First-principles data

(100)-oriented Rb2AgBiCl6 surface in I4/m, no. 87, d_slab = 11.0 Å by HSE06 → electron affinity 3.51 eV
rhombohedral BiFeO3 in R3c, no. 161 by mBJ → largest spin moment on one atom 4.002 μB [measured: ordered moment 4.11 μB (rhombohedrally distorted perovskite, single crystal, for Fe)]
ZrTi3Se8 in R-3m, no. 166, 2D form, 2 ML by HSE06+D3(BJ) (remark: doubtful) → calculated smallest direct gap 0.203 eV
Ti4Nb3Pd in Pmmm, no. 47, neutral Nb vacancy (site 2 of 2), calculated in a cell of 32 atoms by r2SCAN → mean outward shift of the defect site's first shell of neighbours -0.139 Å, largest shift of a host atom 0.257 Å